Ti₂B₃ (Cmcm), Bᵢ (q = 0) center, 50 atoms/cell | HSE06 | density of states N(E) averaged over approximately E_F ± 0.4 eV 0.212 states/eV per atom
Fe₄CoB₂Si (Fmmm), Ga_B center, 1 out of 8 | r²SCAN | density of states N(E) averaged over approximately E_F ± 0.4 eV 0.692 states/eV per atom | spin polarisation in the vicinity of the Fermi level -57.75 % | net magnetic moment of the simulation cell (spin only) 41.36 μB | largest atomic spin magnetic moment 2.454 μB
RbCl₂F (P4/mmm), Liᵢ (q = 0) center, 32 atoms/cell | r²SCAN | computed maximum bandgap in the neighbourhood of the Fermi energy 1.317 eV | computed highest occupied to lowest unoccupied eigenvalue gap 1.317 eV
(100) ordered Sr₀.₅Ca₀.₅Si₂ surface (I-4m2), 6.5 Å thick film | HSE03+SOC | density of states N(E) averaged over approximately E_F ± 0.2 eV 0.372 states/eV per atom
Ge5S2SeTe2 (Cm), (010) surface, 7.9 Å film | HSE06 | computed bandgap 0.8 eV
(001) Li₂O surface (P4₂/mnm), 18.4 Å thick film | GW (G0W0@r²SCAN) (remark: doubtful) | computed minimum vertical band gap 5.568 eV
In₃Ga₄AlSb₈ (Cm), V_Ga (q = 0) center (site 1 of 4), 48 atoms/cell | HSE06 (remark: doubtful: a hybrid seldom loses a moment, so this one has probably kept a false state from its start) | computed highest occupied to lowest unoccupied eigenvalue gap 0.000 eV | net magnetic moment of the simulation cell (spin only) 0.000 μB | largest atomic spin magnetic moment 0.000 μB
(11-20) MgHf₂C surface (R-3m), 6.5 Å thick film | HSE06 | computed bandgap 0.0 eV
Ag3Sb (Pmmn) | PET-OMat-S (machine-learned potential) | mean atomic volume 20 Å³/atom [experiment: volume = 19.03 Å³/atom (diffraction)]
SnSi₂N₄ (P2₁/m) | GGA-PBEsol | average high-frequency dielectric constant 4.908 | orientationally averaged refractive index in the long-wavelength limit 2.216
TiW₂Mn (F-43m), Mo_Mn center, 1 out of 8 | r²SCAN+rVV10 | substitution energy -0.2 eV
Mg5Hf3 (P4/mmm) | WC (remark: doubtful: it includes the strain energy of another functional's geometry) | enthalpy of formation 0.0 eV atom⁻¹
NbS (P3m1), Mo_Nb center, 1 out of 18 | HSE06 | substitution energy 1.6 eV
Mn₃PtS₈ (R-3m), sheet, N = 2 layers | HSE06 | E_vac − E_CBM 5.5 eV
Mo₅Ir₄Rh (P4/mmm) | GGA-PBEsol | density of states N(E) averaged over approximately E_F ± 0.2 eV 0.556 states/eV per atom | G_VRH 184.1 GPa | VRH Young's modulus 465.9 GPa | elastic tensor component C11 660.0 GPa | elastic tensor component C12 95.32 GPa | elastic tensor component C13 229.7 GPa
Ba₂PtCu (R3m) | LDA | density of states N(E) averaged over approximately E_F ± 0.2 eV 0.895 states/eV per atom